DFT-PBE run on LiPtF6 (space group R-3, #148) (remark: doubtful: it includes the strain energy of another functional's geometry) finished: formation energy = -1.71 eV/atom
DFT-r2SCAN run on Ge3Si5 (space group Amm2) finished: hole mass (harmonic mean over directions) = 0.179 m_e
HSE06@PBE run on W2MoS6, two-dimensional crystal finished: electron affinity = 3.49 eV
PBE+U run on CdNiCl4 (space group I-4, #82), on the lattice of CdZnCl4 finished: largest spin moment on one atom = 1.553 μB
GW (G0W0@PBE) run on GaScN2 (space group P3m1), on the lattice of GaAlN2 finished: calculated smallest direct gap = 4.434 eV
MACE-MPA-0 (machine-learned potential) run on Y3GaAlN5 (space group Cm, #8) (remark: without LO-TO splitting) finished: highest zone-center phonon = 578 cm-1
PW91 run on InBSb2 (space group R3m, #160), at 3 GPa finished: density of states within about 0.2 eV of the Fermi level = 0.201 states/eV per atom, mean Fermi velocity = 4.442 10⁵ m/s
SevenNet-l3i5 (machine-learned potential) run on BaTeO3 (space group P2_1/m, #11) finished: formation energy = -1.95 eV/atom
r2SCAN+rVV10 run on TiMo3S4Se4 (space group Pmm2) finished: formation energy = -0.94 eV/atom
rev-vdW-DF2 run on 1T-TiSe2 (space group P-3m1, #164) finished: volume = 21.4 Å³/atom [measured: volume = 21.60 Å³/atom (diffraction)]
DFT-PBE run on anti-K2NiF4-type Ca4P2O, +1.5% biaxial strain in the (110) plane finished: hole mass (harmonic mean over directions) = 0.424 m_e
DFT (LDA) run on Ga5PAs4 (space group R3m) finished: formation energy = -0.34 eV/atom
revTPSS run on rutile NbO2 (space group P42/mnm) (remark: doubtful: it includes the strain energy of another functional's geometry) finished: formation energy = -2.49 eV/atom [measured: formation enthalpy = -797 kJ/mol (rutile type)]
DFT-PBE run on NiAs-type BeTe finished: formation energy = 0.17 eV/atom
MACE-MPA-0+D3(BJ) (machine-learned potential) run on HfTiSn3S5Se5 (space group P3m1, #156) finished: volume = 22.9 Å³/atom
DFT (LDA) run on CoRhAl2 (space group P4/mmm, #123) finished: volume = 12.0 Å³/atom
AM05 run on ZrO2 (space group P4_2/nmc, #137) finished: volume = 11.2 Å³/atom [measured: volume = 11.16 Å³/atom (diffraction)]
DFT-PBE run on La2YAlO6 (space group P3m1) finished: volume = 14.3 Å³/atom
DFT-r2SCAN run on SnSi3 (space group P3m1, #156), at 1.5 GPa finished: density of states within about 0.4 eV of the Fermi level = 0.139 states/eV per atom
HSE06@PBE run on K2NaCl3 (space group P-3m1, #164), +2.4% biaxial strain in the (0001) plane finished: calculated band gap = 6.10 eV
MACE-MPA-0 (machine-learned potential) run on cubic perovskite BaRuO3 (space group Pm-3m, #221), at 4 GPa finished: volume = 13.1 Å³/atom [measured: BaRuO3 (R-3m) at ambient pressure: volume = 13.78 Å³/atom (diffraction)]
DFT-PBE run on AlInB2Sb4 (space group P-4m2, #115), -2% biaxial strain in the (110) plane finished: lattice constant a = 4.066 Å, lattice constant c = 23.89 Å, density = 5.473 g/cm³, mean distance to the nearest neighbour = 2.452 Å, shortest distance from In to its first shell of neighbours = 2.762 Å, longest distance from In to its first shell of neighbours = 2.764 Å
DFT-r2SCAN run on SnGePb6 (space group P-42m), -0.75% biaxial strain in the (001) plane finished: lattice constant a = 6.676 Å, lattice constant c = 6.875 Å, density = 7.774 g/cm³, mean distance to the nearest neighbour = 2.856 Å, shortest distance from Pb to its first shell of neighbours = 2.791 Å, longest distance from Pb to its first shell of neighbours = 2.984 Å
DFT-PBE run on MgRuP2 (space group R3m, #160), at 1 GPa finished: volume = 20.6 Å³/atom
DFT-r2SCAN run on CdAg (space group Pm-3m, #221) (remark: without LO-TO splitting) finished: highest zone-center phonon = 131 cm-1
PET-OMat-S+D3(BJ) (machine-learned potential) run on InSbSe2Te (space group R3m) finished: bulk modulus = 38 GPa
rigid-ion Morse (force field) run on Sr3ZrTi2O9 (space group P-3m1, #164) finished: elastic constant C44 = 88.13 GPa
MACE-MPA-0+D3(BJ) (machine-learned potential) run on tetragonal BiOCl, +3% uniaxial strain along [110] finished: energy relative to the unstrained cell = 6.646 meV/atom, uniaxial stress, positive in tension = 3.826 GPa
PET-MAD-S 1.6 (machine-learned potential) run on WZ AlAs finished: volume = 23.0 Å³/atom [measured: AlAs (F-43m): volume = 22.67 Å³/atom (diffraction)]
GW (G0W0@PBE) run on SiGe3 (space group P-4m2, #115), -3% biaxial strain in the (001) plane finished: calculated smallest direct gap = 1.101 eV
MACE-MPA-0 (machine-learned potential) run on Ga5BN3P3 (space group Cm) finished: volume = 14.5 Å³/atom
DFT-PBEsol run on Ba2PbO4 (space group Pbam, #55) finished: volume = 17.5 Å³/atom [measured: Ba2PbO4 (I4/mmm): volume = 17.53 Å³/atom (diffraction)]